DFT results

MoSSe in No. 164 by PBE0@PBE -> theoretical smallest direct gap 2.784 eV
CrN in No. 139 by revPBE -> largest spin moment on one atom 2.619 μB; vs experiment: CrN (orthorhombic antiferromagnetic, Pnma): ordered moment 2.36 μB (for Cr, neutron diffraction)
Ru4IrNi3 in Fmm2 by PET-OMat-S (machine-learned potential) -> lowest optical phonon at the zone centre (negative if imaginary) 102.9 cm⁻¹
NaInF4 in No. 166 by PBE -> volume 13 Å³/atom
TaRu3 in No. 221, on the lattice of TaCo3 by MACE-MPA-0 (machine-learned potential) -> lowest optical phonon at the zone centre (negative if imaginary) 183.6 cm⁻¹
Zr2CuSe4 in Fd-3m, -0.5% biaxial strain in the (110) plane by PBEsol -> density of states within about 0.4 eV of the Fermi level 0.375 states/eV per atom, energy relative to the unstrained cell 0.392 meV/atom, mean in-plane stress, positive in tension -0.526 GPa
GeSi2 in No. 156, -2% uniaxial strain along [0001] by PBEsol (remark: without LO-TO splitting) -> highest zone-center phonon frequency 490 cm-1
HfTa2Nb3C6 in No. 8, -1.5% biaxial strain in the (100) plane by r2SCAN -> density of states within about 0.4 eV of the Fermi level 0.299 states/eV per atom
FeSn2 in No. 69 by rSCAN (remark: doubtful: it includes the strain energy of another functional's geometry) -> formation energy 0.1 eV/atom
Mg4YNbO8 in No. 82 by r2SCAN -> theoretical band gap 3.6 eV
BaHfO2S in P4/mmm by SevenNet-l3i5 (machine-learned potential) -> formation energy -2.7 eV/atom
Sr2PbO4-type Cd2SnO4 by HSE06@PBE -> theoretical band gap 1.8 eV
Na2SbNbO6 in No. 148 by SevenNet-l3i5+D3(BJ) (machine-learned potential) (remark: without LO-TO splitting) -> highest zone-center phonon frequency 858 cm-1
WReS4 in No. 187, at 4.5 GPa by PBEsol -> density of states within about 0.2 eV of the Fermi level 0.509 states/eV per atom, largest spin moment on one atom 0.001 μB
Fe2CoNi in No. 123, +0.5% uniaxial strain along [001] by PBE -> net magnetic moment 1.9 μB/atom
FeCo3Ni in No. 8, -2.25% biaxial strain in the (001) plane by PET-OMat-S (machine-learned potential) -> energy relative to the unstrained cell 10.06 meV/atom, mean in-plane stress, positive in tension -6.660 GPa